Computed values

Formula  Symmetry  System  Theory  Mean atomic volume [A^3/atom]  measured
Sb2Se2Te  R-3m  at 2 GPa  r²SCAN+D3(BJ)  27  Sb2Se2Te (R3m) at ambient pressure: volume 28.79 Å³/atom (diffraction)
EuFCl  P4/nmm  -1% uniaxial strain parallel to [001]  MACE-MPA-0 (machine-learned potential)  19  -